Simulation summary

melilite-type Sr2ZnGe2O7 / GW (G0W0@r²SCAN) / computed direct band gap 6.07 eV / Z(VBM) 0.79 / Z_CBM 0.85 / computed SOC-corrected band gap 6.07 eV / computed direct gap Eg,dir with spin-orbit coupling included 6.07 eV; vs observed: band gap 4.31 eV (powder, 295 K, diffuse reflectance)
SrAuSbTe3 in P21/m, No. 11 / r²SCAN+rVV10 / EFG tensor eigenvalue Vzz for Sr 1.98 ×10²¹ V/m² / asymmetry parameter of the electric field gradient at Sr 0.12 / Sr quadrupolar coupling constant CQ (absolute value) 14.6 MHz / highest pure quadrupole resonance frequency of strontium 2.43 MHz / EFG tensor eigenvalue Vzz for Sb -6.60 ×10²¹ V/m² / asymmetry parameter of the electric field gradient at Sb 0.13
Ba2Mg3In5 in P-4m2, No. 115 / r2SCAN / Re(ε) at 633 nm -4.5 / imaginary dielectric function ε2(633 nm) 20
CaRuGa in P4/nmm / r2SCAN / volume 21.4 Å³ per atom
TaVSi4 in P2, No. 3 / r2SCAN / single-crystal elastic constant C44 143 GPa / single-crystal elastic constant C55 161 GPa / single-crystal elastic constant C66 147 GPa / single-crystal elastic constant C15 -3.7 GPa / single-crystal elastic constant C25 2.2 GPa / single-crystal elastic constant C35 -1.3 GPa
Hf4C2BiSb in P-6m2, No. 187 / r2SCAN / rigidity modulus 64.3 GPa / Young's modulus 168 GPa / negative ratio of transverse to axial strain 0.31 / ρ 12.5 g/cc / bulk modulus under hydrostatic loading 144 GPa / universal anisotropy index A^U 0.78
Na3PO4·3H2O in R3, No. 146 / r2SCAN / volume 8.9 Å³ per atom
SrNpO4 in C2/m, No. 12 / r2SCAN / E_form -3.21 eV per atom